Computed values

Calculations on C6H8BrNO (P21/c) with r²SCAN+rVV10 yield a K0 of 17 GPa.
Calculations on SrCa4(PO4)3F (P6_3) with DFT (r2SCAN) yield a K0 of 93 GPa.
With DFT (r2SCAN), we obtain for MgZr3N (Pmmm) a K0 of 102 GPa.
When Ga2Se3 (Cc) is measured, the bulk modulus is 51 GPa (powder, high-pressure X-ray diffraction). Calculations on beta-Ga2Se3 (Cc) with DFT (r2SCAN) yield a K0 of 35 GPa.
With DFT (r2SCAN), we obtain for HoCuAl (P-62m) a K0 of 92 GPa.
Calculations on Ta11Ru (Immm) with DFT (r2SCAN) yield a K0 of 213 GPa.
With DFT (r2SCAN), we obtain for Ni3Ga2S2 (R-3m) a K0 of 95 GPa.
Calculations on HfTi4Bi4 (I4/m) with DFT (r2SCAN) yield a K0 of 54 GPa.
Calculations on TaNi2Al3 (P4/mmm) with DFT (r2SCAN) yield a K0 of 174 GPa.
Calculations on MnOF (P4_12_12) with r²SCAN+U yield a K0 of 170 GPa.
With DFT (r2SCAN), we obtain for Zn12Sn (I4/mmm) a K0 of 80 GPa.
As measured, GaP (zincblende, F-43m) has a bulk modulus of 90 GPa (300 K). Calculations on GaP (P4_2/mnm) with DFT (r2SCAN) yield a K0 of 80 GPa.
Calculations on MgZrO3 (R3c) with DFT (r2SCAN) yield a K0 of 161 GPa.
Calculations on Na2LiP3O9·4H2O (P-1) with DFT (r2SCAN) yield a K0 of 31 GPa.
Calculations on YAuZn2 (Cmcm) with DFT (r2SCAN) yield a K0 of 96 GPa.
With DFT (r2SCAN), we obtain for Fe2Rh4InGa (P4/mmm) a K0 of 203 GPa.